DFT results

- LiGeTaO5 [C2/c]: r2SCAN volume 13 Å³ per atom; vs lab value: volume = 12.53 Å³/atom (293 K, diffraction)
- mercury telluride [Pm-3n]: r2SCAN+rVV10 volume 44 Å³ per atom; vs lab value: HgTe (F-43m): volume = 33.85 Å³/atom (diffraction)
- Al3CrO6 [R32]: r2SCAN+U volume 9 Å³ per atom
- half-Heusler lanthanum platinum bismuthide [F-43m]: r2SCAN+rVV10 volume 27 Å³ per atom
- Ga3O4F [P-3]: r2SCAN+rVV10 volume 10 Å³ per atom
- F7Li3Ni3O [R3m]: r2SCAN+U volume 10 Å³ per atom
- potassium hexabromotellurate [P2_1/c]: PBE volume 38 Å³ per atom; vs lab value: volume = 33.61 Å³/atom (diffraction)
- Br6LaRb3 [R3]: r2SCAN0 volume 44 Å³ per atom
- BeO3Si [R-3c]: PBE volume 7 Å³ per atom
- CrO2Sr [P4/mmm]: r2SCAN volume 14 Å³ per atom
- thorium diselenide [Pnma]: PBE volume 26 Å³ per atom; vs lab value: volume = 25.41 Å³/atom (diffraction)
- URuSb [P-62m]: r2SCAN+rVV10 volume 21 Å³ per atom
- antiperovskite CFe3Sn: r2SCAN volume 12 Å³ per atom
- Cl4MnZn [Cmcm]: r2SCAN+U+rVV10 volume 23 Å³ per atom
- titanium dioxide(B): r2SCAN volume 12 Å³ per atom; vs lab value: TiO2 (P42/mnm): volume = 10.41 Å³/atom (diffraction)
- BaFSbSr [P2_1/c], no spin: r2SCAN+rVV10 volume 32 Å³ per atom
- CdNa6Sn2 [P-62m]: r2SCAN volume 28 Å³ per atom
- LuAP [P6_3cm]: r2SCAN volume 11 Å³ per atom
- CuLi2O5 [Amm2]: PBE volume 10 Å³ per atom
- W2BeB2 [P4/mbm]: r2SCAN volume 10 Å³ per atom
- Zr7Be2Te2 [Imm2]: r2SCAN volume 21 Å³ per atom
- EuH2S2 [P2_1/m]: r2SCAN+rVV10 volume 19 Å³ per atom
- CuKO [I4/mmm]: r2SCAN volume 20 Å³ per atom; vs lab value: volume = 19.82 Å³/atom (diffraction)
- CoF2Li2O4S [P-1]: r2SCAN volume 10 Å³ per atom
- BaH2IN [Pnma]: r2SCAN+rVV10 volume 22 Å³ per atom
- CoF8Ru [C2/m]: r2SCAN volume 13 Å³ per atom
- CaHfF6 [P-31c]: HSE06 volume 18 Å³ per atom
- K2ZnPdF6 [P4/mmm]: r2SCAN volume 14 Å³ per atom
- AgF6Ti [P-1]: r2SCAN+U volume 14 Å³ per atom; vs lab value: volume = 14.10 Å³/atom (diffraction)
- rock-salt ThN [Fm-3m]: r2SCANh volume 17 Å³ per atom; vs lab value: volume = 17.07 Å³/atom (diffraction)
- Mn2NaO6Pr [R32]: HSE06 volume 10 Å³ per atom
- AuCu2F8K [C2/m]: r2SCAN volume 14 Å³ per atom